Computed values

The (110) surface of TaAu5 (space group C2/m) (11.1 Å film) was studied in PBEsol, where its workfunction equals 5.06 eV.
Within HSE06, CoRaO6At (space group P312) is found to have a V/N of 15.5 Å3/atom.
Within PBEsol, Ga incorporated on the Zn sublattice in Bi4ZnMgCa2 (space group C2) (1 in 4) is found to have a substitution energy E_sub of 0.36 eV.
Within OFR2, SnPbLa2O6 (space group R3) is found to have a hole effective mass mh* harmonically averaged over directions of 2.100 mₑ.
Within LDA, P incorporated on the Se sublattice (6-fold site) in Bi8Se3 (space group C2/m) (1 in 9) is found to have a calculated energy gap between occupied and unoccupied states of 0.000 eV.
Within BLYP, a (001)-oriented surface of VB3 (space group C2/m) (16.5 Å film) (remark: doubtful: it includes the strain energy of another functional's geometry) is found to have a γ_surf of 2.67 J/m^2.
Ga incorporated on the Al sublattice in beta1-AlCu3 (1 in 8) was studied in r²SCAN, where its cell length a equals 5.784 Å, its ⟨dNN⟩ (dopant site, 8-fold coordination) equals 2.497 Å and its lattice volume change on a per-atom basis equals 0.103 %.
Within HSE06, Au5Ag4Al (space group P4/mmm) is found to have a calculated band gap of 0.00 eV.
BaAu2SnS4 (space group I222) was studied in HSE06, where its V/N equals 27.2 Å3/atom.
stannite-type SnMnCu2Se4 was studied in HSE06, where its maximum site-projected spin moment equals 4.510 μB.
Within PBEsol, SnO2 (space group P6322) is found to have a V/N of 23.8 Å3/atom. In experiments on SnO2 (P42/mnm), the volume is 11.91 Å³/atom (diffraction).
Within LDA, neutral Ba on the La site in LaBaNO (space group R3m) (28-atom cell) is found to have a net magnetic moment of the simulation cell (spin only) of 0.923 μB and a maximum site-projected spin moment of 0.051 μB.
Within r²SCAN, neutral Ba on the Zr site in ZrBaSiO5 (space group C2/c) (32-atom cell) is found to have an average outward displacement of the defect's nearest neighbors of 0.331 Å and a maximum atomic displacement in the host lattice of 1.204 Å.
Within HSE03, the (010) surface of La8CuSn2 (space group P-1) (12.9 Å film) is found to have a near-Fermi-level density of states (DOS, window half-width ≈ 0.2 eV) of 0.727 states/eV per atom.
Within HSE06, In2AlGaSe4 (space group P1) is found to have a calculated band gap of 0.70 eV.
Hf2TaS4TeSe (space group Cm) was studied in HISS, where its near-Fermi-level density of states (DOS, window half-width ≈ 0.4 eV) equals 0.368 states/eV per atom.
Within PBEsol+SOC, MoCo2 (space group Cmcm) is found to have a near-Fermi-level density of states (DOS, window half-width ≈ 0.2 eV) of 1.135 states/eV per atom.
Within r²SCAN, Al2AuZr (space group Cmcm) is found to have a cell length a of 4.106 Å, a b of 10.28 Å, a unit cell dimension c of 6.730 Å, a mass density of 7.998 g/cc, an average nearest-neighbor distance of 2.687 Å and a min. internuclear distance of 2.594 Å.
Within PBEsol, a neutral Co-on-Cu antisite (next to 8 Al, 5 Cu and 1 Ru) in Ru2CoCu2Al5 (space group P4mm) (40-atom cell) (remark: doubtful) is found to have a net magnetic moment of the simulation cell (spin only) of 0.520 μB and a maximum site-projected spin moment of 0.191 μB.
MnTa3 (space group Pm-3n) was studied in PBEsol, where its near-Fermi-level density of states (DOS, window half-width ≈ 0.4 eV) equals 1.060 states/eV per atom.
TiZr2Mg (space group P4/mmm) was studied in PBEsol, where its formation energy equals 0.00 eV per atom.
Ru2FeSc3Si3 (space group Amm2) was studied in r²SCAN, where its R(589 nm) equals 47.87 %, its index of refraction at 589 nm equals 3.847, its k (589 nm) equals 2.454, its index of refraction at 193 nm equals 1.832 and its k (193 nm) equals 2.080.
BiRu2O6 (space group P-31m) was studied in MACE-MPA-0 (machine-learned potential), where its K0 equals 93 GPa.
Within PET-OMat-S (machine-learned potential), Au3ZnPt8Ni8Sc4 (space group Fmm2) is found to have a Hill-averaged shear modulus GH of 66.23 GPa, a VRH Young's modulus of 175.3 GPa, a maximum phonon frequency at Γ (simulation cell) of 327.0 cm⁻¹, an excess enthalpy over a mechanical mixture of Imm2 ScNi2Pt2Au and Imm2 ScNi2Pt2Zn of -7.299 meV/atom, a Poisson's ratio (Voigt–Reuss–Hill average) of 0.324 and a vL (polycrystal) of 4.410 km/s.
A (001)-oriented surface of BiCa2Na3O6 (space group Fddd) (5.0 Å film) was studied in OFR2, where its electron affinity χ equals 2.09 eV.
Within rev-vdW-DF2, gamma-H4NI is found to have an elastic stiffness coefficient c44 of 7.24 GPa and a Poisson's ratio (Voigt–Reuss–Hill average) of 0.232.
Within r²SCAN, Ga incorporated on the In sublattice in beta-W-type InNb3 (1 in 8) is found to have a cell length a of 5.290 Å, a ⟨dNN⟩ (dopant site, 12-fold coordination) of 2.883 Å and a lattice volume change on a per-atom basis of -0.931 %.
Within HSE06, Sc3Al3N2O6 (space group C2/m) is found to have a calculated maximum gap around the Fermi energy of 4.310 eV and a calculated energy gap between occupied and unoccupied states of 4.310 eV.
The (11-20) surface of Hf2CSi (space group P63/mmc) (6.5 Å film) was studied in r²SCAN (remark: doubtful), where its near-Fermi-level density of states (DOS, window half-width ≈ 0.2 eV) equals 0.551 states/eV per atom.
The (11-20) surface of Ti2CoNi2Si4 (space group P3m1) (3.8 Å film) was studied in SevenNet-0 (machine-learned potential), where its γ_surf equals 1.46 J/m^2.
InYGa (space group P-62m) was studied in HSE06, where its calculated band gap equals 0.00 eV.
Within SevenNet-0 (machine-learned potential), LaY5Sn3N2 (space group Imm2) is found to have a Hill-averaged shear modulus GH of 18.71 GPa, a VRH Young's modulus of 51.23 GPa, a maximum phonon frequency at Γ (simulation cell) of 460.0 cm⁻¹, an excess enthalpy over a mechanical mixture of I4/mmm La6Sn3N2 and I4/mmm Y6Sn3N2 of 16.37 meV/atom, a Poisson's ratio (Voigt–Reuss–Hill average) of 0.369 and a vL (polycrystal) of 3.995 km/s.